{"compound": "Bi1 S2", "space_group": "P-1, No. 2", "method": "HSE06 hybrid DFT", "computed band gap [eV]": 1.69, "measured": "Bi1 S2 (monoclinic high-pressure phase, C2/m): band gap = 1.1 eV (powder, UV-Vis-NIR spectroscopy)"}